Computed values

Compound  Symmetry  Case  Functional  Remark  Result  experimental value
pair of neutral Na and Ge atoms in vacuum  -  most stable electronic state found within the spin-unrestricted approach  scalar-relativistic r²SCAN  -  S² expectation value at an internuclear distance of 0.45 Å 0.76; S² expectation value at an internuclear distance of 0.5 Å 0.76; S² expectation value at an internuclear distance of 0.6 Å 0.76; S² expectation value at an internuclear distance of 0.7 Å 0.76; S² expectation value at an internuclear distance of 0.8 Å 0.76; S² expectation value at an internuclear distance of 0.9 Å 0.76  -
gaseous IrO2Br  -  name: bromodioxoiridium  ωB97X-D3(BJ)  -  harm. freq. (mode 1/6, ascending) 157 cm-1; harm. freq. (mode 2/6, ascending) 216 cm-1; harm. freq. (mode 3/6, ascending) 261 cm-1; harm. freq. (mode 4/6, ascending) 314 cm-1; harm. freq. (mode 5/6, ascending) 1045 cm-1; harm. freq. (mode 6/6, ascending) 1102 cm-1  -
amorphous 5:1:6 indium-gallium-zinc oxide  -  O atom (bonded to 4 Zn; 2.38 Å from the defect) at interstitial H (charge +1; as a hydroxyl; nearest metals Zn at 2.6 Å, Zn at 2.6 Å, In at 2.6 Å, Zn at 2.8 Å and Zn at 2.8 Å)  HSE06 on r²SCAN geometries  such values missed their lab check; a learned potential made the glass; includes a lasting rearrangement of the glass  ¹⁷O QCC (C_Q) 2.73 MHz  -
single Ir adatom at an A-type step on Ir(111) with Ta in every other edge site  -  -  transition-state theory on RPBE with r²SCAN+rVV10's prefactor  the same calculation in r2SCAN+rVV10 missed its lab check on barriers; the added element's arrangement is assumed; the prefactor is assumed, and may be tenfold off  step-edge exchange rate per path for adatom descent at 25 °C 49 s⁻¹; step-edge exchange rate per path for adatom descent at 100 °C 6900 s⁻¹; step-edge exchange rate per path for adatom descent at 250 °C 1.9e+06 s⁻¹; step-edge exchange rate per path for adatom descent at 400 °C 4.4e+07 s⁻¹  -
the reaction COH* → CO* + H* on Si-terminated PtSi(011) (axes b < a < c)  -  -  harmonic transition-state theory on optB88-vdW//rev-vdW-DF2  the same calculation in rev-vdW-DF2 missed its lab check on barriers; the surface itself rearranges  log10(k_1/s⁻¹), forward step, T = 200 °C 8.5; log10(k_1/s⁻¹), forward step, T = 300 °C 9.2; log10(k_1/s⁻¹), forward step, T = 400 °C 9.8; log10 of the reverse rate constant in s⁻¹ at 300 °C, per site at unit coverages -2.7  -
titanium silicon carbide  P63/mmc, no. 194  (10-10) single crystal, in-plane transport perpendicular to [-12-10], fully diffuse surface scattering (p = 0)  r²SCAN + a Boltzmann size-effect model  not checked against measurements; its bulk resistivity comes from a calculation that missed its lab check  square-wire resistivity at 295 K and 5 nm linewidth 42.6 micro-ohm cm; square-wire resistivity at 295 K and 10 nm linewidth 33.9 micro-ohm cm; square-wire resistivity at 295 K and 20 nm linewidth 28.9 micro-ohm cm  -
wurtzite BeO  P63mc  Cl on O's site, charge +1, no free-carrier scattering, 1e20 defects/cm³, averaged over directions  PBEsol (partly with r²SCAN force constants) + T-matrix and Boltzmann transport  the same calculation in r2SCAN missed its lab check on dopants that give free carriers; the defect's scattering is probably a little low  drop in κ_lat at room temperature 45 %; thermal resistivity increment ΔW (300 K) 2.2 m K/kW  -
TiAl  P4/mmm  H migration by the interstitial mechanism, no tunneling, in the fastest direction, within the (001) plane, under 1 bar of H2, as if the solution stayed dilute and no compound formed  r²SCAN+rVV10 + harmonic transition-state theory on rescaled r²SCAN geometries and vibrations  not checked against measurements; run without spin, though r2SCAN would give the crystal moments  log₁₀ of the permeability Φ (atoms m⁻¹ s⁻¹) at 400 °C 15.9; log₁₀ of the permeability Φ (atoms m⁻¹ s⁻¹) at 800 °C 17.1  -
coincidence interface of tetragonal MoSi2(110) with Ru(0001)  -  domain matching at 7:19 surface unit cells, 4.2° twist, Ru carrying strains of 1.6% and 1.3%  DFT-r2SCAN  this method missed its lab check; an idealized interface  interfacial adhesion energy 4.24 J/m2  -
otherwise unpassivated Ge(001)-(2×1)  -  reaction In(CH3)2* → InCH3* + CH3* (decomposition of an adsorbed fragment; the group's CH3 moves to a surface Ge atom that is bonded to its site, and its In atom bonds to a surface Ge atom that is two bonds from its site) at neighbouring atoms of two dimers in one row (Ge-In(CH3)2 and Ge-CH3), surface cell area 2.56 nm²  r²SCAN+rVV10  the surface rearranged as it relaxed  TS distance between the C and Ge atoms that become bonded 2.51 Å; TS distance between the In and Ge atoms that become bonded 2.93 Å; R(In-C) in the transition-state geometry, bond broken 2.43 Å; ν_i(TS), lower bound 421 cm-1  -
V2P  Pnma  -  optB88-vdW//rev-vdW-DF2  not checked against measurements  ΔH_f(298 K) from V(s) and P(s, black), harmonic approximation -0.753 eV atom⁻¹  -
gas-phase dissociative electron attachment e⁻ + Hf(iPr)(OMe)3 → Hf(iPr)(OMe)2⁻ + OCH3  -  -  B2GP-PLYP-D3(BJ)//ωB97X-D3(BJ)  not checked against measurements  thermodynamic threshold (T = 0 K) 5.08 eV  -
N2O/Si(100)-(2×1)-Cl (one Cl bonded to each dimer atom)  -  molecularly adsorbed at 0.85 per nm²  HSE06-D3//r²SCAN+rVV10  not checked against measurements; at best metastable, as a reacted form is lower in r2SCAN+rVV10  adsorption energy E_ads (negative = exothermic) -0.15 eV  -
adsorbed CF2 on the hydroxylated (-111) surface of monoclinic ZrO2, with 4.5 bridging OH groups per nm²  -  molecularly adsorbed at 0.75 per nm²  r²SCAN+rVV10  at best metastable, as a reacted form is lower in r2SCAN+rVV10  surface preparation energy (distortion to the adsorption geometry) 0.92 eV; adsorbate distortion energy 0.69 eV; adsorbate-surface interaction energy E_int at the adsorbed geometry -3.41 eV; dispersion component of the adsorption energy from the nonlocal correlation functional -0.23 eV; ZPE change on adsorption 0.09 eV; highest harmonic wavenumber of the adsorbate 1075 cm-1  -
amorphous 2:2:1 indium-gallium-zinc oxide  -  O atom (bonded to 2 In, 1 Ga and 1 Zn; 3.78 Å from the defect) at interstitial H (charge -1; as a hydroxyl; nearest metals Zn at 2.3 Å, Ga at 2.4 Å, Ga at 2.4 Å, In at 2.8 Å and In at 2.9 Å)  DFT-r2SCAN  such values missed their lab check; a learned potential made the glass; it may ionize in a larger cell; metals trap two of the electrons, and in HSE06 such forms are almost never as stable as charge +1  ¹⁷O QCC (C_Q) -2.45 MHz; electric-field-gradient (EFG) asymmetry η 0.76  -
a-Ga-Zn-O (cation ratio Ga:Zn = 2:1)  -  O atom (neighbours Ga at 1.79 Å (which has 4 O), Ga at 1.82 Å (5 O); 3.53 Å from the defect) at an O vacancy holding one H (charge -1; as H on metal; the missing O was bonded to 2 Ga and 2 Zn; nearest metals Ga at 1.1 Å, Ga at 1.7 Å, Zn at 2.5 Å, Ga at 3.2 Å and Zn at 3.4 Å)  DFT-r2SCAN  such values missed their lab check; a learned potential made the glass; metals trap two of the electrons, and in HSE06 such forms are almost never as stable as charge +1; includes a lasting rearrangement of the glass  ¹⁷O QCC (C_Q) -4.63 MHz; electric-field-gradient (EFG) asymmetry η 0.77  -
Ni_Pd point defect in a free-standing Cairo-pentagonal PdSe2 monolayer  -  -  dielectric-dependent range-separated hybrid r²SCAN  such values missed their lab check  (-/0) level relative to the valence band maximum 2.59 eV; (-/0) level's depth below the conduction band minimum 0.21 eV; ε(0/-1) vs. vacuum -3.71 eV  -
BeTe  F-43m  antiphase boundary on (110), repeated every 30 Å  DFT-r2SCAN  not checked against measurements  theoretical narrowing of the energy gap E_g 2.302 eV; ΔE_v relative to the perfect crystal 1.157 eV; CBM shift relative to the perfect crystal -1.145 eV  -
clean (001)-oriented C54 TiSi2 surface  -  N atom (in C12H29N3Ta; bonded to 2 C and Ta, and to Ti of the surface) of reacted Ta(NtBu)(NEt2)3 (split into C12H29N3Ta (on Si and Ti) and C4H10N (on Si and Ti)), adsorption density 0.64 nm⁻²  PBEsol ΔSCF on r²SCAN+rVV10 geometries  its lab check passed, but had no case like this; the thin slab distorts; the surface is metastable, as it has a lower form; other products may be lower  N 1s binding energy (referenced to the Fermi level, calibrated to one measured line) 398.61 eV  -
the reaction Ru(dmbd)(CO)3* → Ru(CO)3* + dmbd* on Ru(0001)  -  dmbd: 2,3-dimethylbutadiene  rev-vdW-DF2  this method puts whole depositions too far uphill; a ligand is bound by another atom than usual  reaction energy for separately adsorbed reactants and products -0.54 eV  -
gas-phase reaction Hf(NMe2)3(OiPr) → Hf(NMe2)3(OH) + propene  -  -  ωB97M-V//PBE0-D3(BJ)  not checked against measurements  heat of reaction at 298 K (ΔH, negative if exothermic) 69.0 kJ mol⁻¹; reaction Gibbs free energy at 298 K and 1 bar 13 kJ mol⁻¹; reaction Gibbs free energy at 500 K and 1 bar -29 kJ mol⁻¹; reaction Gibbs free energy at 700 K and 1 bar -70 kJ mol⁻¹  -
the gas-phase dissociation SiF4(NH3) → SiF3(NH3) + F  -  -  PBE0-D3(BJ)//ωB97X-D3(BJ)  not checked against measurements  bond strength (BDE, 0 K) 6.59 eV  -
Nb7P4  C2/m, no. 12  -  rev-vdW-DF2  -  atomic volume 16 Å3/atom  volume 15.65 Å³/atom (diffraction)
zinc-blende gallium arsenide  F-43m, no. 216  point defect Sr_Ga, q = -1, with off-site relaxation of the strontium atom  DFT-PBEsol  from a small supercell, whose images affect the defect strongly; rough, as an atom is too loosely held to be harmonic  Sr–As stretching force constant for the 3 nearest As atoms among the neighbors of Sr and of its initial site 4.7 eV/Å²; Sr–As stretching force constant for the 4th nearest As among the neighbors of Sr and of its initial site 4.8 eV/Å²  -
a-InGaZnO4 (cooling rate 3 K/ps)  -  O atom (bonded to 2 In and 1 Ga; 3.94 Å from the defect) at interstitial H (charge -1; as H on metal; nearest metals Zn at 1.8 Å, Zn at 2.0 Å, Ga at 2.0 Å, Ga at 2.8 Å and Zn at 3.1 Å)  DFT-r2SCAN  not checked against measurements; a learned potential made the glass; usually not the lowest form at this charge; without the cell's charged background, about 0.2 eV higher per unit of positive charge; with the core hole its sign may differ  initial-state O 1s core-level binding energy shift relative to the O average in the defect-free film -0.15 eV; initial-state O 1s core-level binding energy shift relative to the same atom in the defect-free structure -0.01 eV  -
a-SiO2 with OH:Si = 1:6 (Si36O75H6 cell)  -  reaction Si-OH + HCl → Si-Cl + H2O of one molecule with one Si-OH bond, at one typical 1.62 Å bond of the attacked SiO4 unit, leaving O attached to 1 H and 1 Si, its other bond at 114° to this one  r²SCAN on r²SCAN+rVV10 geometries  barely checked against measurements; the glass is a bond-switching model; probably about 0.2 eV too low, to judge by coupled cluster on molecules; the highest of 2 saddles  TS energy (relative to the isolated molecule and bare glass) 1.17 eV; reaction barrier measured from the molecule's most stable state beside the bond 1.42 eV  -
Cr3Si-type Mo3Sn  -  -  DFT-PBEsol  not checked against measurements  total Fermi surface area, summed over both spins 31.3 Å⁻²; v_F (Fermi-surface average) 5.58 ×10⁵ m/s; electronic density of states at the Fermi energy, N(E_F) 0.580 states/(eV atom)  -
amorphous 1:1:2 indium-gallium-zinc oxide  -  O atom (bonded to 1 In, 1 Ga and 1 Zn; 3.29 Å from the defect) at interstitial H (charge -1; as a hydroxyl; nearest metals Zn at 2.4 Å, Zn at 2.5 Å, Zn at 2.6 Å, In at 2.8 Å and Zn at 3.1 Å)  HSE06 on r²SCAN geometries  such values missed their lab check; a learned potential made the glass; it may ionize in a larger cell; metals trap two of the electrons, and in HSE06 such forms are almost never as stable as charge +1  ¹⁷O QCC (C_Q) 5.20 MHz  -
the gas-phase reaction WCl(OiPr)5 → W(OiPr)5 + Cl  -  -  a collision-limit estimate on ωB97M(2)//PBE0-D3(BJ)  not checked against measurements  log10 of an upper bound on the high-pressure rate constant in s⁻¹ at 200 °C -20.4; log10 of an upper bound on the high-pressure rate constant in s⁻¹ at 300 °C -13.8; log10 of an upper bound on the high-pressure rate constant in s⁻¹ at 400 °C -9.1  -
(111)-oriented CoSi2 with a bare surface ending in the atomic planes Si, Co, Si  -  surface Co atom (bonded to 7 Si, and to Br of the adsorbate; 0.5 Å below the adsorbate-free surface's top heavy atom) beside adsorbed atomic Br, adsorption density 0.91 nm⁻²  r²SCAN ΔSCF on r²SCAN+rVV10 geometries  its lab check passed, but had no case like this  XPS chemical shift of Co 2p3/2 from the substrate component -0.32 eV; initial-state contribution to the Co 2p3/2 core-level shift relative to the substrate peak -0.13 eV; Co 2p3/2 final-state shift vs. the substrate line -0.19 eV  -
polar Pca2₁ phase of HfO2 with 6.25 cat.% Ti  -  (111)-oriented film at -1% epitaxial strain, biaxial, one Hf30Ti2O64 special quasirandom structure, uniform switching through the Pbcm phase, oxygen ions passing through the cation planes  r²SCAN+rVV10  -  average anion displacement relative to the cations 0.669 Å; effective charge of an anion over its travel -2.04 e  -
a free-standing (001) film of 6 cation layers cut from monoclinic (P21/c) HfO2  -  2×1 cell, bare  r²SCAN+rVV10  not checked against measurements  average bond length d_avg of surface O coordinated to 2 metal atoms 2.03 Å; average Bader charge of 2-fold coordinated surface O -1.28 e; average bond length d_avg of surface O coordinated to 3 metal atoms 2.04 Å; average Bader charge of 3-fold coordinated surface O -1.27 e; average bond length d_avg of surface O coordinated to 4 metal atoms 2.23 Å; average Bader charge of 4-fold coordinated surface O -1.36 e  -